Simulation summary

orthorhombic HfTi3Si4 [Pmmm], (001) biaxial strain, ε = +1.5% by r2SCAN meta-GGA → maximum first-shell Hf–neighbour separation r_max 2.904 Å, out-of-plane strain normal to (001) -1.238 %
monoclinic Sn2Ge3Te5 [Cm], (001) biaxial strain, ε = +2.4% by PET-MAD-S 1.6 (machine-learned potential) → E_strained − E_unstrained 2.298 meV/atom, average of the two in-plane principal stresses (tension taken as positive) 0.325 GPa
rhombohedral KAgTa2O6 [R32] by DFT (PBE) (remark: doubtful) → harmonic average of the effective mass of holes over crystal directions 1.693 mₑ
TiNbSi4 [I4/mmm], on the lattice of ScNbSi4 by DFT (PBE) → N(E) within ~0.2 eV of EF 0.801 states/eV per atom
trigonal GaAl3N4 [P3m1] by GW (G0W0@PBE) → calculated energy gap 4.84 eV [experiment: GaAl3N4 (alloy, P63mc): band gap = 5.2 eV (film, doped, 295 K, photoluminescence)]
orthorhombic Ni3Cu3Sn2 [Amm2], (001) biaxial strain, ε = +2.4% by DFT (PBE) → calculated energy gap 0.00 eV
SiO2 [Fd-3m], +3.6% uniaxial strain along [001], other dimensions held by non-SCC DFTB (tight binding) → E_strained − E_unstrained 13.02 meV/atom, uniaxial stress (+ tensile, − compressive) 7.053 GPa
Fe2STe, sheet, uniaxially strained in-plane by +4.8%, normal to a shortest lattice vector, remaining dimensions unchanged by DFT (PBEsol) → N(E) within ~0.2 eV of EF 0.669 states/eV per atom
cubic GaB3P4 [P-43m] by DFT (PBE) → volume per atom 13.8 Å3/atom
ferroelectric orthorhombic hafnium oxide, [010] axis strained uniaxially by +0.8% by DFT (PBEsol) → a-axis length 5.192 Å, unit-cell edge length b 5.038 Å, c lattice constant 5.011 Å, ρ 10.67 g/cm³, average nearest-neighbour interatomic distance 2.059 Å, minimum first-shell coordination distance d_min of Hf 2.032 Å [experiment: unstrained HfO2 (tetragonal, P42/nmc): density = 10.01 g/cm³ (theoretical density)]
cubic TiPtSi [F-43m] by DFT (PBEsol) → lowest zone-centre optic mode frequency (negative when imaginary) 258.0 1/cm
trigonal GaAlN2 [P3m1], (0001) biaxial strain, ε = -2.4% by revPBE → volume per atom 11.2 Å3/atom